Computed values

At the PBEsol level, SrAu$_2$GaSn (space group Imm2) shows a DOS near E$_F$ (about ±0.2 eV) of 0.450 states/eV per atom, a Voigt–Reuss–Hill shear modulus of 20.93 GPa, a VRH-averaged elastic modulus E of 57.15 GPa, a Poisson's ratio (Hill) of 0.365, a polycrystalline longitudinal sound velocity of 3.156 km s⁻¹ and a v$_t$ (polycrystal) of 1.454 km s⁻¹. At the r²SCAN level, Zr$_6$PdSi$_2$ (space group P-62m) shows a ρ$_{ab}$ (phonon-limited, 300 K) of 130.5 μΩ·cm, a phonon-limited resistivity along the c axis at 300 K of 44.58 μΩ·cm, a λ$_{ep}$ of 0.572 and a mean free path of electrons at 300 K of 2.390 nm. At the r²SCAN level, MnAuGa (space group P6$_3$/mmc) (remark: without LO-TO splitting) shows a highest-frequency Γ mode without LO–TO splitting of 209 cm⁻¹. At the GFN1-xTB (tight binding) level, Ga8P7As (space group F-43m) shows a mean atomic volume of 22.7 Å3/atom. At the rSCAN level, RbHI2 (space group I4/mcm) shows a mean atomic volume of 38.3 Å3/atom. According to HSE06, Ti$_4$AgAl$_5$ (space group P4/mmm) has a mean atomic volume of 16.1 Å3/atom. At the HSE06 level, BeZnGe$_2$Bi$_4$ (space group I-4) shows a mean atomic volume of 29.7 Å3/atom. According to PBEsol, Be4ZrTi (space group Immm) (-0.5% biaxial strain in the (001) plane) has a lowest optical-branch frequency at the BZ center (negative for an imaginary mode) of 89.38 cm⁻¹. At the rev-vdW-DF2 level, In$_2$Ga$_2$AlSb$_5$ (space group I-4m2) shows a mean atomic volume of 32.7 Å3/atom. According to HSE06, indium phosphate (space group F-43m) has a density of 2.610 g cm⁻³, an average nearest-neighbor distance ⟨d$_{NN}$⟩ of 1.599 Å, a lattice constant a of 8.112 Å and a ⟨d$_{NN}$⟩ (P site, 4-fold coordination) of 1.521 Å. As measured, InPO4 (Cmcm) has a density of 4.9 g/cm³. According to PBEsol, rock-salt indium arsenide (-1% (001) biaxial strain) (remark: without LO-TO splitting) has a highest-frequency Γ mode without LO–TO splitting of 137 cm⁻¹. When unstrained InAs (F-43m) is measured, the highest zone-centre phonon is 221.8 cm⁻¹ (polycrystal, 295 K, micro-Raman). According to r²SCAN, β-molybdenum digermanide (space group I4/mmm) has a lattice constant a of 3.319 Å, a length of lattice vector c of 8.191 Å, a density of 8.876 g cm⁻³, an average nearest-neighbor distance ⟨d$_{NN}$⟩ of 2.663 Å and an average bond length from Mo to its 10 closest atoms of 2.710 Å. In the lab, MoGe2 (I4/mmm) shows a = 3.313, c = 8.195 Å (β, X-ray diffraction) and a density of 8.91 g/cm³ (β, MoSi2 type, calculated from X-ray cell). According to r2SCAN+SOC, La$_2$Pt$_2$SbAs (space group C2/m) has a mean atomic volume of 24.0 Å3/atom. According to PBEsol, zinc-blende magnesium selenide (space group F-43m) has a Voigt–Reuss–Hill shear modulus of 15.10 GPa, a VRH-averaged elastic modulus E of 41.02 GPa, a C$_{11}$ of 59.24 GPa, a C$_{12}$ of 42.57 GPa and a C$_{44}$ of 22.47 GPa. At the HSE06 level, Cr$_5$MoSi$_2$ (space group P-4m2) shows a mean atomic volume of 11.6 Å3/atom. According to MACE-MPA-0 (machine-learned potential), Ti2ZnN (space group P63/mmc) (+2.4% uniaxial strain along [1-100], other dimensions held) (remark: without LO-TO splitting) has a highest-frequency Γ mode without LO–TO splitting of 481 cm⁻¹. According to PBEsol, NiAs-type barium oxide has a mean atomic volume of 19.9 Å3/atom. At the PBEsol level, IrCuIn$_2$ (space group Pmmm) shows a mean atomic volume of 16.5 Å3/atom. At the r²SCAN level, Sc$_2$SnSe$_2$S$_2$ (space group Cm) shows a density of 4.094 g cm⁻³, an average nearest-neighbor distance ⟨d$_{NN}$⟩ of 2.627 Å, a lattice constant a of 15.10 Å, a lattice constant b of 3.854 Å, a length of lattice vector c of 6.577 Å and a conventional unit cell angle β of 114.1 degrees. At the HSE06 level, ScZrN (space group P3m1) shows a calculated band gap of 0.00 eV. At the HSE12s level, Mg$_3$InSc$_4$Ni$_2$ (space group Amm2) shows a DOS near E$_F$ (about ±0.4 eV) of 0.400 states/eV per atom. At the r²SCAN level, HfRu$_4$Pt (space group F-43m) (at the lattice parameters of HfCo$_4$Pt) shows a lowest optical-branch frequency at the BZ center (negative for an imaginary mode) of -108.8 cm⁻¹. At the r²SCAN level, GeSi$_3$O$_8$ (space group Cmmm) shows a θ$_D$^el of 1063 K. According to r²SCAN, HfW$_2$VC$_4$ (space group I4/mmm) has a density of 12.76 g cm⁻³, an average nearest-neighbor distance ⟨d$_{NN}$⟩ of 2.156 Å, a lattice constant a of 4.393 Å, a length of lattice vector c of 8.699 Å and a ⟨d$_{NN}$⟩ (W site, 6-fold coordination) of 2.190 Å.